Calculated properties

formula	symmetry	system	theory	remark	result	experiment
Ge2Bi3SbTe8	Pm	sheet, 1 layer	rev-vdW-DF2	-	energy of cleavage 0.33 J/m2	-
Pd₆GeSi₂(101̄0) surface	#189	slab thickness = 5.7 Å	r2SCAN	-	electronic DOS in a window of about ±0.2 eV centered on the Fermi energy 0.289 states/eV per atom	-
ordered TiSi₀.₅Ge₀.₅	#12	-	PBE	-	length of lattice vector a 4.448 Å; lattice parameter b 3.681 Å; unit-cell parameter c 7.585 Å; mass density 5.276 g cm⁻³; mean nearest-neighbour distance 2.615 Å; conventional unit-cell parameter β 95.27 deg	-
Cd3SSe2	Cm	neutral S vacancy (site 1 of 2), 36-atom cell	r2SCAN	-	mean outward NN displacement Δr around the defect -0.250 Å; max. displacement of host atoms 0.647 Å	-
FeSb₂ (iron diantimonide)	#58	(010) surface plane, slab thickness = 16.3 Å	WC	-	net magnetization 0.42 Bohr magnetons per atom	-
ordered Al₀.₂₅Ga₀.₇₅N	#215	-	rSCAN	doubtful: it includes the strain energy of another functional's geometry	excess enthalpy over a mechanical mixture of F4̄3m GaN and F4̄3m AlN 0.799 meV atom⁻¹	-
HgTe (mercury(II) telluride)	#154	-	LDA	-	calculated minimum vertical band gap 0.555 eV	HgTe (F-43m): band gap 0.0 eV (300 K)
Co (cobalt metal)	#225	(001) surface plane, slab thickness = 6.9 Å	PBEsol	-	net magnetization 1.75 Bohr magnetons per atom	-
CoNiTi₂O₆	#146	-	LDA	-	net magnetization 0.50 Bohr magnetons per atom	-
InN (indium mononitride)	-	(112̄0) surface plane, slab thickness = 7.1 Å	PBE+D4	-	calculated minimum vertical band gap 0.678 eV	bulk InN (P63mc): band gap 0.7 eV (photoluminescence)
calcite-type AlBO3	R-3c	-	LAK	-	volume 8.0 Å^3/atom	volume 7.91 Å³/atom (diffraction)
ordered Mg₀.₈Zn₀.₂O	#166	neutral Zn_Mg defect (site 2 of 2), vs. pure elements, 40 atoms/cell	SevenNet-0 (machine-learned potential)	-	ΔEf 2.71 eV	-
B2 ScAl	-	Pd_Al defect, 1/16 substitution	SevenNet-0 (machine-learned potential)	-	substitutional energy -0.88 eV	-
PtCo₂NiAl₄	#123	-	revPBE	-	electronic DOS in a window of about ±0.4 eV centered on the Fermi energy 0.483 states/eV per atom	-
alpha-cristobalite silicon(IV) oxide(100) surface	-	slab thickness = 10.2 Å	PBE0@PBE	-	ionisation energy 8.87 eV	SiO2 (amorphous): ionisation energy 9.4 eV
CdCl₂ (cadmium dichloride)	#166	neutral V_Cl defect, 48-atom supercell	r²SCAN+D3(BJ)	-	calculated widest band gap in the vicinity of the Fermi level 2.522 eV; calculated gap between the highest occupied and lowest unoccupied levels 0.670 eV	undoped CdCl2 (R-3m): band gap 6.4 eV (single crystal, near-normal-incidence reflectance)